the reaction Rh(MeCp)(chd)* + O* → Rh(MeCp)* + cyclo[CH(O)CHCH2CH2CHCH]* on Rh(211) (chd: 1,3-cyclohexadiene) was studied in rev-vdW-DF2 (remark: the barrier may be too low, as DFT didn't follow the whole path; DFT didn't follow the whole path), where its breaking Rh-C bond distance at the TS equals 3.15 angstrom, its dTS(C-O), forming bond equals 1.70 angstrom, its absolute value of the transition-state imaginary frequency, frozen slab equals 548 cm^-1, its net Bader charge of the adsorbate at the transition state equals -0.60 e and its ZPE correction to Ea,fwd equals -0.12 eV.
Measurements on Au2ScAl (Fm-3m) find an electron–phonon coupling constant of 0.77 (by McMillan's formula, inverted McMillan formula from Tc and the Debye temperature). full-Heusler Au₂ScAl was studied in r2SCAN (remark: not checked against measurements; the phonons aren't converged; the lattice has imaginary phonons at 295 K in one or more functionals), where its λep equals 1.51, its transport electron-phonon coupling constant λtr equals 1.55 and its ωln (log-averaged phonon frequency) equals 4.13 meV.
gaseous IMe (name: 1,3-dimethylimidazol-2-ylidene) was studied in B2GP-PLYP-D3(BJ)//ωB97X-D3(BJ), where its first vertical ionization energy equals 8.10 eV and its adiabatic ionization potential equals 7.69 eV.
the bcc Ta/fcc Cu heterointerface with Ta(110) ∥ Cu(111) as the contact planes (mean of 3 small samples, listed from the bottom up, matched at 10:14 surface cells, strained by up to 1.6%, each crystal's close-packed rows turned from the last one's by 9°, with about 50% of the atoms exchanged at random between the two interfacial planes) was studied in r2SCAN + Landauer transport (remark: this method missed its lab check on sharp joins of pure metals; the mixing is imposed, and needn't be stable), where its Sharvin-corrected specific resistance equals 1.08 fΩ m².
An F atom (in a molecule with no bond to the surface; bonded to Cl; F-Cl 1.70 Å) of intact adsorbed ClF3 on Ru(0001), with a quarter layer of O in hcp hollows (2×2) (coverage 0.99 per nm²) was studied in RPBE ΔSCF on r2SCAN+rVV10 geometries (remark: its lab check passed, but had no case like this; partly dissociated, with a bond stretched by over 18%; at best metastable, as a reacted form is lower; a charge-transfer final state, so the main line may lie higher), where its Fermi-referenced F 1s XPS binding energy calibrated to a single measured peak equals 683.07 eV.
Within ωB97M-V/C-PCM//B3LYP-D4, the aqueous reaction in which the HO₂⁻ anion oxidizes the germanium–silicon bond of the SiGe model cluster Ge(OH)₂F-SiH₃ (with 3 extra water molecules treated explicitly, 1 mol L⁻¹ etchant, oxidation via a multistep mechanism) (remark: this method missed its lab check) is found to have a complexation free energy at 25 °C (reactant complex minus separated reactants) of -19.8 kJ mol⁻¹, a Gibbs free energy of the first intermediate (adduct) relative to the separated reactants at 25 °C of -39.8 kJ mol⁻¹, a Gibbs energy of the second transition state relative to the separated reactants (Si-O forms and Ge-O breaks, 25 °C) of -6.4 kJ/mol, a Gibbs energy of the second intermediate relative to the separated reactants (with the bond whole, 25 °C) of -19.5 kJ/mol, a Gibbs free energy of TS3 (Ge-Si bond cleavage) relative to the separated reactants at 25 °C of -16.4 kJ mol⁻¹ and a Gibbs energy of the third intermediate relative to the separated reactants (with the bond broken and nothing in its place, 25 °C) of -97.0 kJ/mol.
interstitial B at the Σ11 (113)[1-10] symmetric tilt grain boundary in L12 Al3Sc (areal solute density 1/1.11 nm⁻²) was studied in RPBE (remark: not checked against measurements), where its free-surface minus interface segregation energy per solute atom (Rice-Wang, negative = embrittling), with the most stable site on either fracture surface equals 0.13 eV.
Within r2SCAN, Ga2O3 (C2/m) (β-gallia-type structure, axes b < c < a, β = 104°, in shear on (100) along [011], other stresses relaxed) is found to have a lowest phonon frequency on a small supercell's q-grid at shear strain γ = 21% (zone-center acoustic modes omitted, negative for an unstable mode) of 2.73 THz.